DFT results

Zr6CN5 (space group P-3m1), neutral Zr vacancy (site 3 of 3), 36-atom cell | LDA | electronic DOS in a window of about ±0.4 eV centered on the Fermi energy: 0.274 states/eV per atom
α-tin monoxide | r²SCAN+rVV10 | volume per atom: 17.1 A^3/atom [observed: volume 18.13 Å³/atom (296 K, diffraction)]
(11-20) hexagonal yttrium oxysulfide surface (space group No. 164), film 7.5 angstroms in thickness | vdW-DF-cx | calculated smallest direct gap: 2.616 eV
NaLiGe2Si2N6 (space group No. 8), C(N) defect (next to 2 Ge), 16.7% C-doped | PBE+D3 | total magnetic moment per cell: 1 μB | maximum local spin moment: 0.726 μB
zinc-blende SiGe | GFN1-xTB (tight binding) | isotropic shear modulus μ (Hill approximation): 39.15 GPa | VRH Young's modulus: 100.3 GPa | stiffness matrix element C11: 114.4 GPa | stiffness matrix element C12: 57.34 GPa | stiffness matrix element C44: 48.39 GPa | Voigt-Reuss-Hill Poisson ratio ν_VRH: 0.281
CsCl-type cesium auride (space group No. 221) | r2SCAN | lattice parameter a: 4.280 Å | calculated density: 6.985 g/cm³ | average nearest-neighbor distance: 3.707 Å | average distance from Cs to its 8 nearest neighbors: 3.707 Å [observed: a = 4.262 Å (CsCl type), density 7.065 g/cm³ (CsCl type)]
MgGeO3 (magnesium metagermanate) (space group No. 155) | SevenNet-0 (machine-learned potential) | bulk modulus K: 167 GPa [observed: MgGeO3 (ilmenite, R-3): bulk modulus 195 GPa (diamond-anvil powder XRD)]
rock-salt CdTe (space group Fm-3m), (110) surface, 8.6 Å film | PBE | calculated band-gap energy: 0.00 eV [observed: bulk CdTe (zincblende, F-43m): band gap 1.56 eV (300 K)]
(001) RuNiGeSi surface (space group No. 4), film 14.1 angstroms in thickness | PBE (remark: doubtful: it includes the strain energy of another functional's geometry) | surface energy σ: 1.64 J/m2
LiAg, (10-10) film, about 8 Å thick, with Au for the outermost Li | WC | calculated band-gap energy: 0.00 eV
TaSnSe4 (space group P-3m1), neutral Se-on-Sn antisite, 24-atom cell, from the pure elements | PET-OMat-S (machine-learned potential) (remark: doubtful: it includes the strain energy of another functional's geometry) | formation energy: 1.31 eV
(001) B20 iron monosilicide surface, film 8.8 angstroms in thickness | LDA (remark: doubtful: it includes the strain energy of another functional's geometry) | surface energy σ: 2.84 J/m2
Ti4C3N (space group No. 221), F(N) defect, 1 in every 4 substituted | r2SCAN | energy of substitution: -1.15 eV
SnSiGe2 (space group No. 122), Si(Ge)× defect, -3% biaxial (001) strain, 32-atom supercell, elemental reference states | revPBE+D3(BJ) (remark: doubtful: it includes the strain energy of another functional's geometry) | formation energy: 0.09 eV
Hg4ZnSe5 (space group No. 160), Au(Hg) defect (site 4 of 4), 8.33% Au-doped | LDA (remark: doubtful) | total magnetic moment per cell: 0.018 μB | maximum local spin moment: 0.003 μB
AlGaN2 (space group No. 166), Va(Ga)× defect, 28-atom supercell | PBE | mean outward relaxation of the nearest neighbours around the defect: 0.117 Å | maximum host-atom displacement: 0.117 Å